Computed values

| Compound | Space group | Functional | Remark | Result | experimental value |
|---|---|---|---|---|---|
| La$_{2}$Be$_{3}$As$_{4}$ | P$\bar{6}$m2, #187 | MACE-MPA-0 (machine-learned potential) | - | shear modulus (Hill average) 29.64 GPa; Young's modulus (Hill average) 76.02 GPa; elastic constant C11 103.6 GPa; elastic constant C12 41.77 GPa; elastic constant C13 28.44 GPa; elastic constant C33 119.5 GPa | - |
| TiGeSi$_{2}$N$_{4}$O$_{2}$ | P1, #1 | SevenNet-l3i5 (machine-learned potential) | - | shear modulus (Hill average) 57.62 GPa; Young's modulus (Hill average) 146.8 GPa; highest zone-centre vibration of the computed cell 1005 cm⁻¹; Poisson's ratio (Hill average) 0.274; longitudinal speed of sound in a polycrystal 7.524 km/s; transverse speed of sound in a polycrystal 4.199 km/s | - |
| HfTiBr6Cl2 | P2 | PET-MAD-S 1.6+D3(BJ) (machine-learned potential) | - | shear modulus (Hill average) 6.07 GPa; Young's modulus (Hill average) 15.73 GPa; highest zone-centre vibration of the computed cell 348.1 cm⁻¹; energy of mixing from HfTiCl8 and HfTiBr8 in the P2 structure -0.725 meV/atom | - |
| TiNbSiGe | Pmmn | PET-OMat-S (machine-learned potential) | - | shear modulus (Hill average) 55.74 GPa; Young's modulus (Hill average) 147.6 GPa | - |
| ordered Mg$_{0.5}$Cd$_{0.5}$O | P4/mmm, #123 | r²SCAN | - | shear modulus (Hill average) 75.67 GPa; Young's modulus (Hill average) 195.4 GPa; energy of mixing from CdO and MgO in the Fm-3m structure 166.5 meV/atom; Poisson's ratio (Hill average) 0.291; longitudinal speed of sound in a polycrystal 6.533 km/s; transverse speed of sound in a polycrystal 3.545 km/s | - |
| Cd$_{6}$Te$_{5}$Se | Cm, #8 | PET-OMat-S (machine-learned potential) | - | shear modulus (Hill average) 13.16 GPa; Young's modulus (Hill average) 35.18 GPa; highest zone-centre vibration of the computed cell 162.0 cm⁻¹ | - |
| Zn$_{2}$SO | P$\bar{4}$m2, #115 | AM05 | - | shear modulus (Hill average) 36.22 GPa; Young's modulus (Hill average) 96.95 GPa; energy of mixing from ZnO and ZnS in the F-43m structure 96.40 meV/atom; Poisson's ratio (Hill average) 0.338; longitudinal speed of sound in a polycrystal 5.525 km/s; transverse speed of sound in a polycrystal 2.731 km/s | - |
| ordered Hf$_{0.75}$Zr$_{0.25}$N | Imm2, #44 | SevenNet-0 (machine-learned potential) | - | shear modulus (Hill average) 107.9 GPa; Young's modulus (Hill average) 285.1 GPa; Poisson's ratio (Hill average) 0.321; longitudinal speed of sound in a polycrystal 5.850 km/s; transverse speed of sound in a polycrystal 3.002 km/s; elastic Debye temperature 439.2 K | - |
| AlSc$_{2}$InO$_{6}$ | Cm, #8 | MACE-MPA-0 (machine-learned potential) | - | shear modulus (Hill average) 47.75 GPa; Young's modulus (Hill average) 127.4 GPa; highest zone-centre vibration of the computed cell 691.5 cm⁻¹; Poisson's ratio (Hill average) 0.334; longitudinal speed of sound in a polycrystal 6.697 km/s; transverse speed of sound in a polycrystal 3.345 km/s | - |
| Li$_{2}$AgNaSe$_{2}$ | P$\bar{4}$m2, #115 | GGA-PBE | - | shear modulus (Hill average) 13.86 GPa; Young's modulus (Hill average) 36.84 GPa; energy of mixing from NaLiSe and AgLiSe in the F-43m structure 7.870 meV/atom | - |
| Zn7CdS2Se2Te4 | Pm | PET-OMat-S (machine-learned potential) | - | shear modulus (Hill average) 22.42 GPa; Young's modulus (Hill average) 58.27 GPa; highest zone-centre vibration of the computed cell 275.8 cm⁻¹; energy of mixing from Cd4SSeTe2 and Zn4SSeTe2 in the R3m structure 6.483 meV/atom; Poisson's ratio (Hill average) 0.300; longitudinal speed of sound in a polycrystal 3.915 km/s | - |
| MnFeSe2 | P-3m1 | PET-OMat-S (machine-learned potential) | - | shear modulus (Hill average) 44.59 GPa; Young's modulus (Hill average) 117.3 GPa; elastic constant C11 162.8 GPa; elastic constant C12 73.95 GPa; elastic constant C13 74.17 GPa; elastic constant C33 187.5 GPa | - |
| GaAl$_{4}$P$_{4}$Sb | Cm, #8 | PET-MAD-S 1.6 (machine-learned potential) | - | shear modulus (Hill average) 42.03 GPa; Young's modulus (Hill average) 105.3 GPa; highest zone-centre vibration of the computed cell 434.9 cm⁻¹; energy of mixing from Ga5P4Sb and Al5P4Sb in the Imm2 structure 9.295 meV/atom | - |
| FeCoNi | P3m1 | EAM (force field) | - | shear modulus (Hill average) 42.26 GPa; Young's modulus (Hill average) 116.0 GPa; elastic constant C11 268.4 GPa; elastic constant C12 111.7 GPa; elastic constant C13 74.38 GPa; elastic constant C33 308.6 GPa | FeCoNi (alloy, Fm-3m): Young's modulus 174 GPa (isotropic average from single-crystal sound velocities); FeCoNi (fcc, Fm-3m): shear modulus 62.1 GPa |
| Al2RhIrRu2Ti2 | I4mm | PET-MAD-S 1.6 (machine-learned potential) | - | shear modulus (Hill average) 109.1 GPa; Young's modulus (Hill average) 274.6 GPa; highest zone-centre vibration of the computed cell 408.9 cm⁻¹; energy of mixing from TiRuRhAl and TiRuIrAl in the P4mm structure -1.154 meV/atom; Poisson's ratio (Hill average) 0.259; longitudinal speed of sound in a polycrystal 5.924 km/s | - |
| InSb (indium antimonide) | - | GGA-PBE | doubtful: the k-mesh, or the interpolation on it, may be too coarse | shear modulus (Hill average) 13.74 GPa; Young's modulus (Hill average) 36.64 GPa; elastic constant C11 50.23 GPa; elastic constant C12 29.96 GPa; elastic constant C44 16.84 GPa; Poisson's ratio (Hill average) 0.334 | shear modulus 22.1 GPa (isotropic average of measured elastic constants), Young's modulus 61.9 GPa (zincblende, isotropic polycrystal average), C11 69.18 GPa (zinc blende), C12 36.45 GPa (zincblende), C44 30.2 GPa (ZnS type, single crystal, adiabatic), Poisson's ratio 0.27 (sphalerite) |